Q: What does PBEsol give for the (101) face of Sr$_{2}$Au$_{3}$Bi [P2$_{1}$/m]?
A: The E$_{surf}$ is 0.58 J/m².

Task: estimate the r²SCAN+rVV10 result for Al$_{2}$SbAs [P$\bar{4}$m2].
Answer: density 4.03 g/cc, formation energy ΔE$_{cp}$ relative to the most competing phases 37 meV atom⁻¹ and cohesive energy 3.72 eV atom⁻¹

Q: What does r²SCAN, from the elastic constants give for Ca$_{2}$ZnO$_{3}$ [P$\bar{3}$m1]?
A: The compressional wave speed in the polycrystal is 6.76 km/s, the v$_{t}$ (polycrystal) is 3.32 km/s and the Θ$_{D}$ (elastic) is 466 K.

Task: estimate the r2SCAN result for the (010) face of Ba$_{4}$Ce$_{2}$In$_{2}$O$_{11}$ [Pm].
Answer: ionisation energy 3.50 eV

Task: estimate the phonons at Γ and the response to a field (r²SCAN+rVV10) result for MgHg$_{2}$Se$_{3}$ [Imm2].
Answer: low-frequency dielectric constant used as input to AMSET 15.8 and effective polar-optical-phonon (POP) energy 15 meV

Task: estimate the r2SCAN result for Sr$_{3}$AlO [Pm$\bar{3}$m].
Answer: compression modulus 43 GPa

Q: What does PBEsol give for TiPtZn$_{2}$ [Fm$\bar{3}$m]?
A: The compression modulus is 170 GPa.

Task: estimate the r²SCAN, of the electrons alone, at long wavelengths result for InGa2N3 [Cmc21].
Answer: linear birefringence 0.031 and real part of the refractive index 2.477

Task: estimate the r2SCAN result for MgZn$_{3}$Se$_{4}$ [I$\bar{4}$2m].
Answer: α$_{V}$/3 at 300 K (r2SCAN, full QHA) 7.7 ×10⁻⁶ K⁻¹ and percentage of the positive CTE contribution offset by negative-Grüneisen modes at 300 K (r2SCAN) 19 %

Q: What does HSE06 give for Y2O2(O2) [C2/m]?
A: The theoretical bandgap is 5.66 eV.

Task: estimate the r²SCAN, Reuss's bound at 300 K result for Fe$_{5}$GaGe$_{2}$ [I4/mmm].
Answer: r2SCAN-calculated K$_{Reuss}$ at 300 K 127.9 GPa

Q: What does r²SCAN+rVV10 give for Ga$_{4}$Se$_{3}$ [Pnnm]?
A: The V/N is 22.6 Å³ per atom.

Q: What does G0W0@r²SCAN (with r²SCAN's spin-orbit coupling added) give for In$_{2}$Te$_{2}$Se [Cc]?
A: The smallest direct bandgap in single-shot GW (G₀W₀) with spin–orbit effects is 1.75 eV and the theoretical difference between the direct and fundamental band gaps (G0W0+SOC) is 0.00 eV.

Task: estimate the Boltzmann equation in the hybrid HSE06, with Ca's mass set to 112.4 result for CaCu$_{2}$O$_{4}$ [I4$_{1}$/a] (temperature: 300, mass of: Ca, mass: 112.4).
Answer: direction-averaged lattice thermal conductivity κ$_{lat}$ at 300 K from the HSE06 phonon BTE with one element's atomic mass altered 10.95 W/m·K, largest eigenvalue of the κ$_{l}$ tensor at 300 K (Peierls–Boltzmann equation, HSE06, mass of one species rescaled) 13.13 W/m·K, smallest principal value of the HSE06 BTE lattice thermal conductivity tensor at 300 K with the mass of one element artificially altered 9.86 W/m·K, ratio of maximum to minimum directional lattice thermal conductivity at 300 K from the Boltzmann transport equation with HSE06 and a modified atomic mass for one element 1.33, mean lattice thermal conductivity κ$_{l}$ at 300 K from HSE06 Boltzmann transport, with all elements monoisotopic and one assigned a different mass 11.15 W/m·K and phonon ⟨Γ/ω⟩ at 300 K (HSE06, BTE, modified mass for one element) 1.15 %

Q: What does r2SCAN give for the (520) face of SrRhP [P2$_{1}$3]?
A: The work function is 3.24 eV.

Q: What does r²SCAN+rVV10 give for AgInSnS$_{4}$ [Imma]?
A: The formation enthalpy is -0.57 eV atom⁻¹.

Q: What does r²SCAN+rVV10 give for the (01-15) surface of BiSb [R3m]?
A: The E$_{surf}$ is 0.45 J/m².

Task: estimate the r²SCAN+rVV10 result for the (110) face of Li$_{4}$Ba$_{3}$As$_{4}$ [Immm].
Answer: E$_{surf}$ 0.67 J/m²

Task: estimate the r2SCAN result for InGeSe$_{3}$ [P$\bar{3}$1m].
Answer: density 5.24 g/cc, formation energy ΔE$_{cp}$ relative to the most competing phases -30 meV atom⁻¹ and cohesive energy 3.29 eV atom⁻¹

Task: estimate the r²SCAN+DMFT at 600 K with a fixed double counting and with a U on the anions result for CoCr$_{2}$Se$_{4}$ [C2/m] (double counting: fixed, bands: r2scan, kelvin: 600, wavelength: 5000) (remark: as a metal, which may be false).
Answer: E$_{g}$ from paramagnetic DMFT optics 0.0 eV, DMFT reflectance at 5000 nm 72 %, absorption coefficient at a wavelength of 5000 nm from dynamical mean-field theory 15.8 per μm, DMFT optical conductivity integrated up to 0.5 eV, normalized to the band-structure value 52 %, DMFT solar absorptance of a flat metal surface 59 % and visible light transmittance of a 10 nm metal film (DMFT) 38 %

Task: estimate the PBEsol result for half-Heusler MgPtSb [F$\bar{4}$3m].
Answer: G 38 GPa and modulus of elasticity 102 GPa

Task: estimate the HSE06 result for rhombohedral LaAlO$_{3}$.
Answer: theoretical bandgap 5.31 eV
Experimentally, it has a band gap of 5.6 eV (single crystal, optical measurement).

Q: What does r2SCAN give for ZrRh2Cu [Fm-3m]?
A: The density is 9.97 g/cc, the formation energy ΔE$_{cp}$ relative to the most competing phases is 75 meV atom⁻¹, the cohesive energy is 5.69 eV atom⁻¹ and the electronic DOS g(E$_{F}$) is 0.79 per eV per atom.

Task: estimate the r²SCAN+rVV10 result for the (001) face of Pt2Mo-type MoNi$_{2}$ (no spin).
Answer: work function 5.24 eV